First-principles data

lead tin mercury sulfide (Pb2Sn2HgS5) [No. 8], ε_biax = +1.5% in the (010) plane
functional: r²SCAN+rVV10
calculated E_g^dir: 0.699 eV

FePd [I41/amd], +1% biaxial strain in the (001) plane
functional: DFT (LDA)
D(E) averaged from about 0.2 eV below to about 0.2 eV above E_F: 1.042 states/eV per atom
average Fermi velocity: 2.882 10⁵ m/s
spin polarization near the Fermi level: -71.08 %
maximum spin magnetic moment on a single atom: 2.727 Bohr magnetons
E_strained − E_unstrained: 1.866 meV per atom
half-trace of the in-plane stress tensor (compression negative): 2.249 GPa
experimental value: unstrained FePd (P4/mmm): ordered moment = 3.01 μB (for Fe, extrapolated from room temperature to 0 K, by neutron diffraction)